Simulation summary

We ran SevenNet-0 (machine-learned potential) on RbLiBa2Cl6 [P4/mmm] (at 3 GPa) and found that its volume is 37.2 Å³ per atom. When WMoS4 [P-6m2] (+2% uniaxial strain along [11-20]) is calculated with GFN1-xTB (tight binding) (remark: doubtful: it relaxed to a cell whose proportions differ from the given one's by over 8%; without LO-TO splitting), the highest zone-center phonon frequency is 440 cm⁻¹. We ran SevenNet-0 (machine-learned potential) on KInHf2O6 [P4/mmm] and found that its formation energy is -2.54 eV per atom. When PbMoO2S [P4/mmm] is calculated with WC, the density of states within about 0.2 eV of the Fermi level is 0.544 states/eV per atom. When Al4As3PO16 [I-4] (+1.5% uniaxial strain along [001]) is calculated with DFT-PBE, the volume is 16.8 Å³ per atom. When NbP4 [P4/mmm] is calculated with DFT-PBE, the density is 4.297 g/cm³, the mean distance to the nearest neighbour is 2.303 Å, the lattice constant a is 5.122 Å, the lattice constant c is 3.193 Å and the mean distance from the P site to its 5 nearest neighbours is 2.508 Å. When ZnTe [P63mc] (+1.5% uniaxial strain along [11-20]) is calculated with MACE-MPA-0 (machine-learned potential), the energy relative to the unstrained cell is 1.150 meV/atom and the uniaxial stress, positive in tension is 0.820 GPa. We ran DFT (LDA) on SnCaHf2O6 [Amm2] and found that its mean electron effective mass is 0.86 electron masses. When wurtzite InN [P63mc] (+3% biaxial strain in the (0001) plane, other dimensions held) is calculated with MACE-MPA-0 (machine-learned potential) (remark: without LO-TO splitting), the highest zone-center phonon frequency is 516 cm⁻¹. In the lab, InN (F-43m) shows a highest zone-centre phonon of 457 cm⁻¹ (film, Raman scattering). We ran HSEsol on VCr2AlO6 [R3] (+2% biaxial strain in the (0001) plane) (remark: not the ground state) and found that its largest spin moment on one atom is 2.528 μB. We ran GW (G0W0 from PBE) on InGa3Al2As6 [P3m1] and found that its calculated band gap is 1.04 eV. When ordered Mg0.5Zn0.5O [P1] (Cm order with 58% unlike pairs) is calculated with MACE-MPA-0+D3(BJ) (machine-learned potential), the energy relative to the Pmn21 order is -1.155 meV/atom. We ran DFT-PBEsol on CdMnTe2 [Cm] (-1.5% uniaxial strain along [100]) and found that its mean electron effective mass is 1.19 electron masses. When Ti3W3C5 [Cm] is calculated with PET-OMat-S (machine-learned potential) (remark: without LO-TO splitting), the highest zone-center phonon frequency is 727 cm⁻¹. When TiSiO4 [F-43m] is calculated with DFT (r2SCAN), the volume is 20.5 Å³ per atom. When NbSSe [P-6m2] (P-6m2 order with 5% unlike pairs) is calculated with PBE+D3(BJ) (remark: doubtful), the density of states within about 0.4 eV of the Fermi level is 0.696 states/eV per atom.